Sc3SnO in P4/mbm, no. 127
functional: DFT-r2SCAN
V/N: 17.7 Å^3/atom

SrPdAuGe2 in I-4m2
functional: DFT-r2SCAN
V/N: 20.6 Å^3/atom

Pb2OI2 in C2/m, no. 12
functional: r2SCAN+rVV10
V/N: 33.7 Å^3/atom

K6Br3Cl2F in C2/m, no. 12
functional: r2SCAN+rVV10
V/N: 30.3 Å^3/atom

HgAu2Cl8 in C2/c
functional: r2SCAN+rVV10
V/N: 26.4 Å^3/atom

(NH4)2Pd(C2O4)2·2H2O in P21/c, no. 14
functional: r2SCAN+rVV10
V/N: 9.0 Å^3/atom
measured: volume 9.69 Å³/atom (298 K, diffraction)

C22H24Eu2O16 in P-1, no. 2
functional: r2SCAN+rVV10
V/N: 9.7 Å^3/atom

Na2PbPuS4 in P2/m, no. 10
functional: DFT-r2SCAN
V/N: 24.2 Å^3/atom

Sr2NiPtIn4 in Amm2
functional: DFT-r2SCAN
V/N: 24.1 Å^3/atom

ScTiNi14 in P4/mmm, no. 123
functional: DFT-r2SCAN
V/N: 11.2 Å^3/atom

Ni9Cu2Zn in P4/mmm
functional: DFT-r2SCAN
V/N: 10.8 Å^3/atom

C32H34N4O2 in P-1, no. 2
functional: r2SCAN+rVV10
V/N: 9.2 Å^3/atom

Rb2YInI6 in R3, no. 146
functional: r2SCAN+rVV10
V/N: 45.9 Å^3/atom

La2RhPtGe4 in Amm2, no. 38
functional: DFT-r2SCAN
V/N: 20.9 Å^3/atom

Zr9Re4P in P63/mmc, no. 194
functional: DFT-r2SCAN
V/N: 19.9 Å^3/atom

YPuI6 in C2, no. 5
functional: r2SCAN+rVV10
V/N: 43.7 Å^3/atom